Computed values

Within r²SCAN, tetragonal Cu₉AcLi₂ [P4/mbm, tetragonal] is found to have a formation energy of -0.09 eV per atom.

orthorhombic IrNbGe [Pnma, orthorhombic] was studied in LDA, where its formation energy equals -0.58 eV per atom.

Within r²SCAN, monoclinic CaSr₄O₅ [C2/m, monoclinic] is found to have a formation energy of -3.00 eV per atom.

Within r²SCAN, hexagonal Ir₃Y₅ [P6₃/mcm, hexagonal] is found to have a formation energy of -0.78 eV per atom.

Within r2SCAN+rVV10, orthorhombic Sn₄PdCd₃Cu₈Te₈Se₈ [Imm2, orthorhombic] is found to have a formation energy of -0.29 eV per atom.

monoclinic V₂CrCsO₇ [P2/c, monoclinic] was studied in r2SCAN+U, where its formation energy equals -2.39 eV per atom.

orthorhombic Sr₅Sb₂O₂ [Ima2, orthorhombic] was studied in r2SCAN+rVV10, where its formation energy equals -2.04 eV per atom.

Within r²SCAN, Pb3Ti2O7 [I4/mmm] is found to have a formation energy of -2.26 eV per atom.

orthorhombic CuY₃Si₂ [Pnma, orthorhombic] was studied in r²SCAN, where its formation energy equals -0.73 eV per atom.

Within r²SCAN, orthorhombic Zn₂PtCa₃ [Pnma, orthorhombic] is found to have a formation energy of -0.55 eV per atom.

Within r²SCAN, L12 YPd3 [Pm-3m] is found to have a formation energy of -0.88 eV per atom. When it is measured, the formation enthalpy is -316 kJ/mol (direct synthesis calorimetry).

orthorhombic MnV₂Si₆ [C222, orthorhombic] was studied in r²SCAN, where its formation energy equals -0.37 eV per atom.